Simulation summary

RhLuH6 in R-3m, constrained to the LaRhH6 lattice by r2SCAN meta-GGA (remark: without LO-TO splitting) => highest phonon wavenumber at q = 0 (without LO–TO splitting) 2003 cm⁻¹
AlLaSe2 in Pmn21 by DFT-LDA => volume 23 Å^3/atom
2H-NbS2, shear strain of +2.25% between the [1-100] and [0001] directions by rVV10 => mean density of states in a window of roughly ±0.2 eV centred on EF 0.960 states/eV per atom, strain energy Es 0.438 meV per atom, shear stress component 0.311 GPa
Rb2TeO3 in P321, +1.5% (0001) biaxial strain by HISS => volume 23 Å^3/atom [experimental value: unstrained Rb2TeO3 (C2/m): volume = 22.73 Å³/atom (diffraction)]
AlGa4PN3Sb in Cm by DFT (PBEsol) => volume 15 Å^3/atom
PbMg2SiAs4 in I-4 by r2SCAN meta-GGA => volume 26 Å^3/atom
AlGaIn6Sb8 in R3m by DFT (PBEsol) => minimum optical phonon frequency ω_min at the Γ point (imaginary modes negative) 18.55 cm⁻¹, average lattice thermal conductivity at room temperature 8.145 W/mK, 300 K lattice thermal conductivity (LTC) transverse to the c axis 8.673 W/mK, c-axis lattice thermal conductivity at room temperature 7.090 W/mK, isotropic average of the lattice thermal conductivity tensor at room temperature in the absence of isotopic disorder 8.189 W/mK
GaAgMg2Te4 in I-42m, ε_[001] = +1.5%, uniaxial by PET-OMAD-S (machine-learned potential) => volume 32 Å^3/atom
chalcopyrite NaPN2 in I-42d by PET-OMAD-S (machine-learned potential) => G_Hill 87.14 GPa, Hill-averaged Young's modulus 215.5 GPa, elastic stiffness constant C11 300.5 GPa, elastic stiffness constant C12 37.25 GPa, elastic stiffness constant C13 102.8 GPa, elastic stiffness constant C33 161.6 GPa
MgZr4Sc in Cmmm by DFT-LDA => mean density of states in a window of roughly ±0.2 eV centred on EF 1.277 states/eV per atom
Ag3Sb in Pmmn, +1.5% (010) biaxial strain by LDA (VWN) => mean density of states in a window of roughly ±0.2 eV centred on EF 0.243 states/eV per atom
LuPd in Cmcm by r2SCAN+SOC => formation enthalpy -1.0 eV/atom
NiK4P2S8 in P-1 by r2SCAN meta-GGA (remark: doubtful) => electron band mass 3.26 m0
Al3Cu2Ni in Cmmm by DFT (PBEsol) => formation enthalpy -0.4 eV/atom
Al2GaBN4 in R3m by r2SCAN meta-GGA => calculated density 4.132 g cm⁻³, mean NN distance 1.771 Å, length of lattice vector a 3.003 Å, cell length c 29.42 Å, average distance from the N site to the atoms in its nearest-neighbour shell 1.837 Å
YWO4 in Cmmm, -3% biaxial strain in the (001) plane, other dimensions held by PET-OMAD-S (machine-learned potential) => minimum optical phonon frequency ω_min at the Γ point (imaginary modes negative) -110.3 cm⁻¹